Calculated properties

## B1 GdAs
vdW-DF3-opt2 results
lattice parameter a: 5.850 Å
observed: a = 5.854 Å

## α-MnS
hybrid DFT (HSE06) results
calculated band gap: 2.94 eV

## cubic iron silicide (Fe$_3$Si) (Fm$\bar{3}$m)
HSEsol results
net magnetic moment μ: 2.00 Bohr magnetons per atom
observed: saturation moment per atom 1.2 μB (saturation magnetization)

## orthorhombic PbCl$_2$
hybrid DFT (HSE06) results
calculated band gap: 4.79 eV
observed: band gap 4.86 eV (orthorhombic, 5 K, from n=1 and n=2 excitons, assumed hydrogenic, exciton series)

## Magnéli phase V$_5$O$_9$ (P$\bar{1}$)
PBE+U results
local spin moment on V: 1.45 μB

## CsCl-type CoZr
HSE06+D3 results
volume: 16.2 A^3/atom
observed: volume 16.29 Å³/atom (diffraction)

## orthorhombic barium thorium selenide (Ba$_3$ThSe$_7$) (Imm2)
BLYP results
lattice parameter a: 5.989 Å
b: 12.875 Å
c-axis lattice parameter: 9.840 Å

## rock-salt NaH
SCAN results
calculated band gap: 4.41 eV

## orthorhombic CaZrO3 (Pnma)
LAK results
lattice parameter a: 5.809 Å
b: 8.066 Å
c-axis lattice parameter: 5.612 Å
observed: a = 5.761, b = 8.021, c = 5.594 Å (on the paper's own axes)

## rock-salt CaTe
RPBE results
volume: 34.1 A^3/atom
observed: volume 31.93 Å³/atom (diffraction)

## tetragonal intermetallic YAg$_2$ (I4/mmm)
hybrid DFT (HSE06) results
volume: 21.6 A^3/atom

## tetragonal manganese oxide (Mn$_3$O$_4$) (I4$_1$/amd)
DFT (PBE) results
remark: without LO-TO splitting
highest phonon wavenumber at q = 0 (without LO–TO splitting): 584 cm⁻¹
observed: highest zone-centre phonon 660 cm⁻¹ (tetragonal spinel, single crystal, 300 K, Raman scattering)

## B1 LiBr
MS2 results
compression modulus: 32 GPa
observed: bulk modulus 23.52 GPa (298 K, isothermal)

## Cu2MnIn (Fm-3m)
rev-vdW-DF2 results
local spin moment on Mn: 3.57 μB

## hexagonal lutetium germanide (Lu$_5$Ge$_3$) (P6$_3$/mcm)
rVV10 results
ΔH$_f$: -0.71 eV atom⁻¹
observed: formation enthalpy -744.8 kJ/mol (298.15 K)

## orthorhombic InLaO$_3$
rev-vdW-DF2 results
ΔH$_f$: -2.67 eV atom⁻¹

## alpha-P$_4$S$_3$
r2SCANh results
lattice parameter a: 10.718 Å
b: 9.837 Å
c-axis lattice parameter: 14.390 Å
observed: a = 10.456, b = 9.548, c = 13.625 Å (diffraction, on the paper's own axes)

## B3 BeTe
revPBE+D3 results
lattice parameter a: 5.544 Å
observed: a = 5.626 Å (sphalerite, 298 K)

## anti-CdCl2-type Y$_2$C
PBE+D3 results
lattice parameter a: 3.576 Å
c-axis lattice parameter: 18.114 Å
observed: a = 3.617, c = 17.96 Å (anti-CdCl2 type)

## perovskite CaCsCl$_3$
r2SCAN+rVV10 results
cohesive energy (E$_c$): 4.08 eV atom⁻¹

## NaLiHSiB3O8 (P21/c)
SCAN results
calculated band gap: 5.99 eV

## monoclinic CeTl$_2$P$_2$S$_7$ (P2$_1$/c)
optB86b-vdW results
local spin moment on Ce: 0.95 μB

## monoclinic AlCaSiN$_3$ (Cc)
revTPSS results
volume: 11.8 A^3/atom

## orthorhombic perovskite MnNaF$_3$
revTPSS results
volume: 12.9 A^3/atom
observed: volume 12.76 Å³/atom (diffraction)

## cubic ytterbium boride (YbB$_6$) (Pm$\bar{3}$m)
hybrid DFT (HSE06) results
net magnetic moment μ: 0.00 Bohr magnetons per atom

## monoclinic Hg$_2$SO$_4$ (P2/c)
optB86b-vdW results
volume: 17.0 A^3/atom
observed: volume 16.59 Å³/atom (295 K, diffraction)

## Heusler Co2TiAl (Fm-3m)
r2SCAN-L results
lattice parameter a: 5.851 Å
observed: a = 5.847 Å

## VNaSi$_2$O$_6$ pyroxene
r2SCAN+U results
volume: 10.7 A^3/atom
observed: volume 10.67 Å³/atom (diffraction)

## rock-salt RbBr (Fm$\bar{3}$m)
MS2 results
ΔH$_f$: -1.84 eV atom⁻¹
observed: formation enthalpy -394.6 kJ/mol (cubic, 298 K)

## SrGe2 (P-3m1)
PBE+D3 results
lattice parameter a: 4.124 Å
c-axis lattice parameter: 5.076 Å
observed: a = 4.104, c = 5.165 Å (experimental value quoted from Evers et al.)

## tetragonal BiOBr
DFT (PBEsol) results
calculated direct band gap: 2.36 eV
observed: smallest direct gap 3.0 eV (293 K, optical absorption)

## orthorhombic AlSmO$_3$
BEEF-vdW results
compression modulus: 178 GPa
observed: bulk modulus 198 GPa (orthorhombic perovskite, Brillouin scattering)